First-principles data

When the (100) surface of orthorhombic OsB2 (space group Pmmn) (5.7 Å film) is calculated with DFT (PBE), the D(E) averaged from about 0.2 eV below to about 0.2 eV above EF is 0.337 states/eV per atom.
We ran r2SCAN meta-GGA on a Bi dopant on a Sb site (Bi_Sb) (4-fold site) in AgLaSb2 (space group P4/nmm) (25% Bi) and found that its D(E) averaged from about 0.4 eV below to about 0.4 eV above EF is 0.295 states/eV per atom.
When α-N4Si3 (space group P31c) is calculated with B3LYP, the calculated largest spacing between adjacent energy levels near the Fermi level is 6.606 eV and the calculated HOMO-LUMO energy gap ΔEHL is 6.606 eV. Experiment gives it an optical gap of 5.6 eV (powder, diffuse reflectance edge).
We ran RPBE on rock-salt SbSc(001) surface (8.8 Å film) and found that its D(E) averaged from about 0.2 eV below to about 0.2 eV above EF is 0.164 states/eV per atom.
When a S dopant on an As site (S_As) in AsSb3Se3 (space group R3m) (1 in 4) is calculated with r2SCAN meta-GGA, the net spin magnetic moment per cell is 0.999 Bohr magnetons and the maximum local spin moment is 0.138 Bohr magnetons.
When Ge3Sn (space group Cc) is calculated with r2SCAN meta-GGA, the V/N is 24 Å3/atom.
We ran HSE06 hybrid DFT on a sheet of Hf4P2Se3SCl2 and found that its calculated VBM–CBM gap is 0.8 eV.
When NaCl-type CHf(110) surface (6.5 Å film) is calculated with DFT (PBE), the work function is 3.3 eV. In the lab, CHf (Fm-3m) shows a work function of 3.4 eV.
When B4 MgSe is calculated with r2SCAN+D3(BJ), the V/N is 26 Å3/atom.
When Co2Pd (space group P-3m1) is calculated with DFT (PBE), the V/N is 13 Å3/atom.
When a 2D sheet of C5Si3 (space group Cm) (1 layer) is calculated with DFT-LDA (remark: doubtful), the valence band maximum below the vacuum level is 5.1 eV.
When β-BMo(001) surface (9.2 Å film) is calculated with PW91, the calculated VBM–CBM gap is 0.0 eV. Experiment gives bulk BMo (β, Cmcm) a band gap of 0 eV (metallic, no gap).